First-principles data

tetragonal YTaO₄ (P4̄m2), pressure: 4.5 GPa | PBEsol (remark: doubtful) | CBM effective mass: 0.64 m_e
hexagonal CdSe (P6₃/mmc) | PET-OMAD-S (machine-learned potential) | compression modulus: 69 GPa [expt.: CdSe (P63mc): bulk modulus = 53 GPa]
trigonal ordered In₀.₃₇₅Al₀.₆₂₅N (P3m1), +4.5% strain along [0001], no Poisson relaxation | GLLB-SC | calculated lowest direct band-gap energy E_dir: 0.887 eV
tetragonal NiF₂ (P4₂/mnm), fixed MnF₂ cell | PBEsol | average distance from each atom to its closest neighbor: 2.098 Å | ⟨d⟩ from the Ni site to its 6 NNs: 2.106 Å
tetragonal LaYAl₂O₆ (I4̄2m), uniaxially strained by -1.5% along [001] | optB86b-vdW | CBM effective mass: 0.65 m_e
rhombohedral Zn₃ScGaO₆ (R3m) | PBE | hole conductivity effective mass (directional harmonic mean): 0.903 m_e
orthorhombic Cu₃NbTe₂S₂ (Cmm2) | r2SCAN | volume per atom: 23 Å³ per atom
PtAs (P63/mmc) | vdW-DF2 | volume per atom: 21 Å³ per atom
cubic Sn₂HfRuO₆ (Fm3̄m) | PBE | formation energy per atom: -1.7 eV/atom
rhombohedral YSc₄N₅ (R3̄m), uniaxially strained by +1% along [0001] | PBEsol | mean lateral strain ε_lat: -0.187 %
orthorhombic Sn₂PbSi₅ (Cmm2), -1% biaxial strain parallel to (001) | GFN1-xTB (tight binding) | strain energy Es: 1.668 meV atom⁻¹ | ⟨σ∥⟩ (tension positive): -0.987 GPa
hexagonal MnNBr (P6̄m2) | r2SCAN (remark: not the ground state) | magnetic moment: 1.3 μB per atom
In2GaAlO6 (Cm) | LDA (remark: doubtful) | hole conductivity effective mass (directional harmonic mean): 2.041 m_e
ferroelectric LiNbO₃ (R3c) | r2SCAN | static dielectric constant κ: 34 [expt.: static permittivity = 28 (single crystal, along polar axis)]
CaMnSSe (Cm), +1.6% uniaxial strain along [100] | PET-OMat-S (machine-learned potential) | strain energy Es: 1.167 meV atom⁻¹ | uniaxial stress (tension positive): 1.008 GPa
cubic BaTiO₃ (Pm3̄m), +3% biaxial strain parallel to (001), zero out-of-plane strain | rigid-ion Morse (force field) | strain energy Es: 23.24 meV atom⁻¹ | ⟨σ∥⟩ (tension positive): 8.925 GPa
L11 CoPt (R3̄m), ferromagnetic (101̄1) planes stacked antiferromagnetically | PBE | density of states within about 0.4 eV of the Fermi energy: 1.618 states/eV per atom | max. atomic spin moment ms: 1.589 Bohr magnetons [expt.: CoPt (P4/mmm): ordered moment = 1.7 μB (powder, for Co, neutron diffraction)]
orthorhombic PbSe (Cmcm), pressure: 1 GPa | HSE06@PBE (remark: doubtful: the k-points may have missed a band edge, or a crossing of bands) | calculated band gap Eg: 1.1 eV [expt.: PbSe (phase not stated) at ambient pressure: band gap = 0.26 eV (direct, at L point)]
tetragonal NbWAl₆ (P4/mmm) | r2SCAN | calculated density: 5.946 g/cm^3 | average distance from each atom to its closest neighbor: 2.701 Å | unit-cell parameter a: 3.820 Å | cell length c: 8.395 Å | ⟨d⟩ from the Nb site to its 12 NNs: 2.811 Å
monoclinic ordered NbAs₀.₂₅P₀.₇₅ (C2), +1.5% biaxial strain parallel to (010) | PET-MAD-S 1.6 (machine-learned potential) | strain energy Es: 6.921 meV atom⁻¹ | ⟨σ∥⟩ (tension positive): 4.450 GPa
orthorhombic PbAs₂S₄ (Pnma), pressure: 8 GPa | LDA | hole conductivity effective mass (directional harmonic mean): 0.527 m_e
cubic CoCdCr₄O₈ (F4̄3m), fixed CoZnCr₄O₈ cell | r2SCAN | max. atomic spin moment ms: 2.904 Bohr magnetons
orthorhombic MoMn (Cmmm) | PBEsol | unit-cell parameter a: 3.070 Å | b lattice parameter: 4.232 Å | cell length c: 4.068 Å | calculated density: 9.481 g/cm^3 | average distance from each atom to its closest neighbor: 2.548 Å | minimum distance from Mn to its nearest neighbors: 2.548 Å
ZrTa3Nb4N8 (P3m1), +1.5% biaxial strain in the (0001) plane | PBE | strain along the (0001) plane normal: -0.743 %